SevenNet-l3i5 (machine-learned potential) predicts that Ca4As2ClBr (space group P2/m) has a Hill shear modulus of 14.87 GPa, a VRH Young's modulus of 39.36 GPa, a Hill-averaged Poisson ratio of 0.324, a vL (polycrystal) of 4.233 km/s, an aggregate shear-wave velocity VS of 2.160 km/s and an elastic Debye temperature θD of 238.1 K.

DFT (LDA) gives AlSiCN (space group P3m1) (external pressure of 2 GPa) a volume per atom of 10.2 Å^3/atom.

Experiment gives HgTe (F-43m) at ambient pressure a volume of 33.85 Å³/atom (diffraction). WC gives cubic mercury telluride (space group F-43m) (external pressure of 4 GPa) a volume per atom of 32.2 Å^3/atom.

DFT (PBEsol) predicts that V4SnC2Se (space group P-6m2) has an electron-phonon resistivity at 300 K of 32.4 μΩ·cm.

In the lab, AgInSe2 (chalcopyrite, I-42d) shows a band gap of 1.2 eV (298 K). hybrid DFT (HSE06) predicts that CuAu-ordered AgInSe2 (space group P-4m2) has a computed lowest direct bandgap of 0.771 eV.

DFT (LDA) predicts that Ta3C2S (space group P63/mmc) has a volume per atom of 12.1 Å^3/atom.

DFT (r2SCAN) predicts that GeSi5C2 (space group Pmm2) (+1.2% uniaxial deformation along [100]) has an E(ε) − E(0) of 1.525 meV/atom and a uniaxial tensile stress (negative in compression) of 2.744 GPa.

In experiments on unstrained Mn2CoAl (inverse Heusler, F-43m), the saturation moment per atom is 0.5 μB. optB86b-vdW predicts that Mn2CoAl (space group F-43m) (strained +3% in shear between [110] and [001]) (remark: doubtful: the run may have ended in a false, metastable or unconverged electronic or spin state) has a magnetic moment per atom of 1.68 Bohr magnetons per atom.

DFT (r2SCAN) gives V5Fe (space group P4/mmm) (lattice fixed to that of Ta5Fe) (remark: doubtful) an average nearest-neighbor distance of 2.790 Å and a mean distance between the V site and its first-shell neighbors of 2.963 Å.

Measurements on SrCu2Ga (R-3m) find a volume of 20.96 Å³/atom (diffraction). MACE-MPA-0 (machine-learned potential) gives SrCu2Ga (space group R-3m) a volume per atom of 21.6 Å^3/atom.

DFT (PBEsol) gives Zr2InS (space group R3m) an elastic Debye temperature θD of 346.5 K.

DFT (PBEsol) predicts that CsLiCdS2 (space group I-4m2) has an electron band mass of 0.25 m₀.

WC gives Hf3Zn (space group Pm-3m) a lowest zone-center optical phonon frequency (negative if imaginary) of 126.8 cm-1.

DFT (r2SCAN) predicts that Be2AsP7 (space group P1) has a harmonic average of the effective mass of holes over crystal directions of 1.071 m₀, a Hill shear modulus of 43.48 GPa, a VRH Young's modulus of 105.0 GPa, a Hill-averaged Poisson ratio of 0.207 and a vL (polycrystal) of 6.377 km/s.

DFT (r2SCAN) gives LiAl2NbO6 (space group R3) a bulk modulus K of 174 GPa.

HISS+SOC predicts that Nb2Sn (space group Cmmm) has a bulk modulus K of 174 GPa.